First-principles data

Within PBE, BrCsF2Tl [Imm2, #44] (ε_[001] = -1%, uniaxial) is found to have an energy relative to the unstrained cell of 0.152 meV/atom and a uniaxial stress, positive in tension of -0.173 GPa.
Within PBEsol, Hf2O8TiV [Cm, #8] (under biaxial strain of -2% in the (100) plane) is found to have a volume of 12.7 Å³/atom.
Pb2BiVO6 [Amm2] was studied in SevenNet-0 (machine-learned potential), where its lowest optical phonon at the zone centre (negative if imaginary) equals 40.93 cm⁻¹.
Within PBE, Ag4CaCdLa2 [P4/mmm, #123] is found to have a density of states within about 0.2 eV of the Fermi level of 0.802 states/eV per atom, a shear modulus (Hill average) of 13.20 GPa, a Young's modulus (Hill average) of 36.48 GPa, an elastic constant C11 of 70.52 GPa, an elastic constant C12 of 38.22 GPa and an elastic constant C13 of 44.61 GPa.
Within PBEsol, cassiterite (tin(IV) oxide) (ε_[001] = +3%, uniaxial) is found to have an energy relative to the unstrained cell of 9.468 meV/atom and a uniaxial stress, positive in tension of 8.206 GPa.
A sheet of MgI2 was studied in MS2 (remark: without LO-TO splitting), where its top optical phonon equals 289 cm-1.
A sheet of Bi5SbSeTe8 (biaxially strained in plane by -2%) was studied in r2SCAN, where its hole mass (harmonic mean over directions) equals 0.339 m_e, its energy relative to the unstrained cell equals 6.757 meV/atom and its mean in-plane stress, positive in tension equals -1.681 N/m.
GeLaNi2Sn [I4mm, #107] was studied in PET-OMat-S (machine-learned potential), where its energy of formation equals -0.59 eV/atom.
Within PBEsol, Co2Ni2Pd [R-3m, #166] is found to have an energy of formation of 0.09 eV/atom.
CaMnS3 [I4/m, #87] was studied in PBE, where its energy of formation equals -1.03 eV/atom.
Within GW (G0W0@PBE), InGaN2 [P3m1] (+1.5% biaxial strain in the (0001) plane, other dimensions held) is found to have a theoretical smallest direct gap of 0.992 eV. In the lab, In0.5Ga0.5N (alloy, wurtzite, P63mc) shows a band gap of 1.75 eV (film, 295 K, optical absorption).
Li2Br3 [R-3c] was studied in PBEsol, where its volume equals 22.2 Å³/atom.